Formula & Space group & Case & Functional & Remark & Result & experiment \\
\hline
Hg2ZnTeS2 & Imm2 & (100) surface, 8.6 Å film & PBE & - & surface energy per unit area 0.15 J m-2 & - \\
Na$_2$Bi$_2$S$_3$O & Imm2, #44 & - & r2SCAN & - & average bond length from O to its 6 closest atoms 2.717 angstrom & - \\
TiPt$_2$S$_2$Se$_4$ & P3m1, #156 & neutral selenium-on-platinum antisite (next to 3 S and 3 Se), 36-atom cell, from the pure elements & PET-MAD-S 1.6 (machine-learned potential) & doubtful: it includes the strain energy of another functional's geometry & E$_{form}$ 2.55 eV & - \\
CuO & P4$_2$/mmc, #131 & (101) face, 10.3 Å film & LDA & - & E$_{vac}$ − E$_F$ 5.83 eV & CuO (C2/c): work function 5.34 eV (photoelectric threshold of semiconductor, surface possibly not fully clean) \\
Mg$_2$Zn$_3$O$_5$ & Imm2, #44 & - & r2SCAN & - & unit cell dimension a 3.229 angstrom; unit-cell parameter b 16.09 angstrom; c-axis lattice parameter 4.558 angstrom & - \\
CdO & Fm-3m & (001) surface, 14.1 Å film & optB86b-vdW & - & E$_{vac}$ − E$_F$ 5.08 eV & - \\
InGaO$_2$ & - & cadmium at the indium position in a sheet, 25% Cd & r2SCAN+D3(BJ) & doubtful & net magnetic moment of the simulation cell (spin only) 0.125 Bohr magnetons; highest spin magnetic moment among all atomic sites 0.039 Bohr magnetons & - \\
Li2AgP & P63/mmc & (0001) surface, 7.7 Å film & r2SCAN & - & E$_{vac}$ − E$_{CBM}$ 1.81 eV & - \\
TaNbO$_5$ & Pm, #6 & tungsten at the tantalum position, under +2.4% of biaxial strain in the (001) plane (on the ordered crystal's own axes), 1 in 4 & PBEsol & - & calculated largest E$_g$ near the Fermi energy 1.545 eV; calculated energy separation between the highest filled and lowest empty states 0.000 eV & - \\
zinc-blende InSb & - & (110) face, 6.9 Å film & PBEsol & - & E$_{vac}$ − E$_{VBM}$ 4.60 eV & ionisation energy 4.84 eV (single crystal, (110) face, 1x1 surface) \\
α-cristobalite SiO$_2$ & - & neutral silicon vacancy defect, 24-atom cell, Si-rich & PBEsol & - & E$_{form}$ 16.04 eV & - \\
HfSSe & P$\bar{3}$m1, #164 & 2D form, 4 layers & PBE+D3(BJ) & - & calculated electronic band gap 0.58 eV & - \\
Pb$_4$MoWO$_{10}$ & Cm, #8 & - & PBE & - & effective mass of electrons 1.23 m₀ & - \\
ScAlO$_3$ & R3c, #161 & germanium at the aluminum position, 1 in 8 & r2SCAN0 & - & calculated largest E$_g$ near the Fermi energy 4.362 eV; calculated energy separation between the highest filled and lowest empty states 2.333 eV; net magnetic moment of the simulation cell (spin only) 1 Bohr magnetons; highest spin magnetic moment among all atomic sites 0.387 Bohr magnetons & - \\
LiP$_5$ & Pna2$_1$, #33 & (100) face, 10.5 Å film & PBE & - & nearest-neighbor distance averaged over all atoms 2.273 angstrom; film thickness (nucleus to nucleus) 9.177 angstrom; separation of the closest pair of atoms 2.196 angstrom & - \\
monoclinic NaOH & P2$_1$/m, #11 & (010) face, 8.4 Å film & PBEsol & - & E$_{vac}$ − E$_{VBM}$ 4.23 eV & - \\
TiSnS$_4$ & - & slab cut parallel to the (110) plane, about 8 Å thick (on the ordered crystal's own axes) & HSE06 & - & calculated minimum direct band gap 1.403 eV & - \\
Li$_3$Ag$_3$Cl$_5$Br & P3m1, #156 & neutral silver self-interstitial, 36-atom cell, from the pure elements & PBE+D3 & doubtful: it includes the strain energy of another functional's geometry & E$_{form}$ 2.45 eV & - \\
ScAlN$_2$ & P4/mmm, #123 & (110) face, 8.7 Å film & PBE & - & E$_{vac}$ − E$_{VBM}$ 3.67 eV & - \\
GeSiCSn & R3m, #160 & neutral tin vacancy defect, 28-atom cell, from the pure elements & revPBE+D3(BJ) & doubtful: it includes the strain energy of another functional's geometry & E$_{form}$ 3.77 eV & - \\
γ-ZrH & - & - & PBE & - & unit cell dimension a 3.229 angstrom; c-axis lattice parameter 5.024 angstrom; theoretical density 5.848 g/cm³; nearest-neighbor distance averaged over all atoms 2.046 angstrom; separation of the closest pair of atoms 2.046 angstrom & a = 3.243, c = 4.948 Å (diffraction) \\
Ga$_5$PAs$_4$ & Cm, #8 & neutral arsenic vacancy defect (site 1 of 4), 30-atom cell & WC & doubtful & net magnetic moment of the simulation cell (spin only) 0.422 Bohr magnetons; highest spin magnetic moment among all atomic sites 0.037 Bohr magnetons & - \\
WCu & P4/mmm & (110) surface, 14.9 Å film & PBEsol & doubtful: it includes the strain energy of another functional's geometry & surface energy per unit area 2.89 J m-2 & - \\
Ga$_4$N$_3$Cl$_3$ & Cm, #8 & - & MACE-MPA-0+D3(BJ) (machine-learned potential) & - & volume per atom 19.5 Å³/atom & - \\
Na$_2$S & - & slab cut parallel to the (111) plane, about 11 Å thick, with Ag for the outermost Na & BLYP & - & calculated minimum direct band gap 0.876 eV & - \\
RbBF$_4$ & Cmcm, #63 & neutral rubidium vacancy defect, 36-atom cell & PBE & - & calculated largest E$_g$ near the Fermi energy 7.712 eV; calculated energy separation between the highest filled and lowest empty states 0.000 eV & - \\
ZrMo$_3$Te$_8$ & Pm, #6 & indium at the molybdenum position (site 2 of 3), 1 in 6 & rVV10 & - & unit cell dimension a 6.803 angstrom; unit-cell parameter b 3.711 angstrom; c-axis lattice parameter 13.48 angstrom; mean distance between the dopant and its 8 nearest neighbours 3.097 angstrom; per-atom volume change ΔV/V$_0$ 4.077 % & - \\
monoclinic NiP$_2$ & C2/c, #15 & - & SevenNet-l3i5 (machine-learned potential) & - & volume per atom 14.8 Å³/atom & volume 14.50 Å³/atom (diffraction) \\
HfTa$_2$C$_3$ & Immm, #71 & neutral hafnium vacancy defect, 30-atom cell, from the pure elements & vdW-DF-C09 & doubtful: it includes the strain energy of another functional's geometry & E$_{form}$ 5.78 eV & - \\
PtTe & R-3m & (11-20) surface, 5.9 Å film & WC & doubtful: it includes the strain energy of another functional's geometry & surface energy per unit area 1.14 J m-2 & - \\
zircon-type YVO$_4$ & - & (110) face, 10.1 Å film & PBEsol & - & E$_{vac}$ − E$_{CBM}$ 4.83 eV & - \\
CsKHCl & P4mm, #99 & selenium at the chlorine position, 1 in 8 & r2SCAN+D3(BJ) & - & net magnetic moment of the simulation cell (spin only) 1 Bohr magnetons; highest spin magnetic moment among all atomic sites 0.156 Bohr magnetons & - \\